Calculated properties

Sr6Pr2Fe4O15 (strontium praseodymium iron oxide) (C2, monoclinic); PBE+U; E_f: -2.7 eV per atom
Ba2ZrTiO6 (barium zirconium titanium oxide) (P4/mmm, tetragonal); DFT (PBE); lattice parameter along the a axis: 5.830 Å; length of lattice vector c: 4.160 Å; mass per unit volume: 5.986 g/cc; mean NN distance: 2.206 Å; shortest Ti–X distance (X any atom): 1.998 Å
ScInGa2O6 (R3), -1.2% uniaxial strain along [1-100]; DFT (PBEsol) (remark: doubtful); harmonic mean of the directional hole effective masses: 1.892 m_0
NiSe (nickel selenide), 2D slab; DFT-LDA; magnetic moment per atom: 0.3 μB/atom
Ir2NiSi6 (I4/mmm); AM05; DOS near EF (about ±0.2 eV): 0.271 states/eV per atom
Eu2STe (P4/mmm); DFT (PBEsol); E_f: -1.9 eV per atom
α-PbO2-type SnO2; PBEsol0; theoretical lowest direct bandgap: 3.268 eV [experiment: SnO2 (Pbcn): band gap 3.74 eV (film, optical transmission)]
As4Se4BrClI2, 2D slab, +1.5% uniaxial strain along the shortest lattice vector; DFT (PBE) (remark: doubtful: the k-points may have missed a band edge, or a crossing of bands); electron effective mass m*: 0.40 m_0
Ca2F3Cl (R3m), at 2 GPa; DFT (PBE); theoretical bandgap energy: 6.1 eV
Mg2Ge3O8 (P63mc, hexagonal); DFT (PBE); mass per unit volume: 4.719 g/cc; mean NN distance: 1.936 Å; lattice parameter along the a axis: 5.832 Å; length of lattice vector c: 9.424 Å; mean distance d_avg of the 6 nearest atoms from the Ge site: 1.942 Å
CdGe2I6 (P-3m1), +3% biaxial strain in the (0001) plane; DFT-LDA; average volume per atom: 34 Å³ per atom
SnGeO4 (Pnc2), -3% biaxial strain in the (001) plane; rev-vdW-DF2; electron effective mass m*: 0.20 m_0